DFT results

When CoZn6Pd in #123 (at 5 GPa) is calculated with PBEsol, the volume per atom is 12.6 A^3/atom.
We ran PBEsol on VFeNi2 in P4/mmm (+1% biaxial strain in the (001) plane) (remark: doubtful) and found that its volume per atom is 11.0 A^3/atom.
We ran r2SCAN on MAX-phase Ti2GaC and found that its volume per atom is 13.6 A^3/atom.
We ran r2SCAN on Cd2Hg2ZnSe5 in I-4m2 (-1% uniaxial strain along [001]) and found that its volume per atom is 27.8 A^3/atom.
We ran TM on B-Ta2O5 in C2/c and found that its volume per atom is 12.0 A^3/atom. Experiment gives Ta2O5 (Pmmm) a volume of 12.73 Å³/atom (diffraction).
When LiInSi in #216 is calculated with PBEsol, the volume per atom is 19.8 A^3/atom.
When cubic perovskite SrSnO3 (+3% biaxial strain in the (111) plane) is calculated with BLYP+D3(BJ), the volume per atom is 14.6 A^3/atom. Experiment gives unstrained SrSnO3 (Pnma) a volume of 13.07 Å³/atom (diffraction).
We ran r2SCAN on Ca4Zr3O10 in #139 and found that its volume per atom is 14.1 A^3/atom.
We ran PBEsol on rhombohedral BiAlO3 and found that its volume per atom is 11.0 A^3/atom.
We ran SevenNet-l3i5 (machine-learned potential) on GdO2 in #225 and found that its volume per atom is 13.9 A^3/atom.
We ran PET-MAD-S 1.6+D3(BJ) (machine-learned potential) on CH3BrClF in #62 and found that its volume per atom is 14.2 A^3/atom.
We ran PET-MAD-S 1.6+D3(BJ) (machine-learned potential) on BaNb2O6 in #51 and found that its volume per atom is 13.9 A^3/atom. Experimentally, BaNb2O6 (P21/c) has a volume of 13.86 Å³/atom (diffraction).
When MgVO3 in #148 (spins ferromagnetic) is calculated with r2SCAN, the volume per atom is 9.9 A^3/atom. When MgVO3 (Cmmm) is measured, the volume is 13.88 Å³/atom (diffraction).
We ran PET-OMat-S (machine-learned potential) on Cs4Mg2Cd2Sb3As in #42 (at 1.5 GPa) and found that its volume per atom is 34.0 A^3/atom.
We ran LDA on InGaSSe in #160 (+0.8% biaxial strain in the (0001) plane) and found that its volume per atom is 24.4 A^3/atom.
We ran HISS on Sc6TeSe4 in #12 and found that its volume per atom is 21.7 A^3/atom.
When NiCu3Al in #107 (at 2.5 GPa) is calculated with PBEsol, the volume per atom is 11.5 A^3/atom.
When rocksaline MgMoN2 (+0.5% uniaxial strain along [11-20]) is calculated with CHGNet 0.3.0+D3(BJ) (machine-learned potential), the volume per atom is 9.6 A^3/atom. As measured, unstrained MgMoN2 (P63/mmc) has a volume of 9.68 Å³/atom (298 K, diffraction).
When Rb2K2AuBr2Cl in #10 is calculated with r2SCAN, the volume per atom is 37.9 A^3/atom.
We ran r2SCAN on La6As2P3Te in #12 and found that its volume per atom is 29.5 A^3/atom.
When MgBePbGeAs4 in #5 is calculated with PET-MAD-S 1.6+D3(BJ) (machine-learned potential), the volume per atom is 23.8 A^3/atom.
We ran MACE-MPA-0 (machine-learned potential) on TcPt3O6 in Cmmm and found that its volume per atom is 11.8 A^3/atom.
We ran PBEsol on PdS2 in #58 and found that its volume per atom is 17.2 A^3/atom. As measured, PdS2 (Pbca) has a volume of 18.99 Å³/atom (diffraction).
When NaBeAs in #194 (-2% biaxial strain in the (10-10) plane) is calculated with PET-OMAD-S (machine-learned potential), the volume per atom is 17.9 A^3/atom. Experiment gives unstrained NaBeAs (P63/mmc) a volume of 18.85 Å³/atom (diffraction).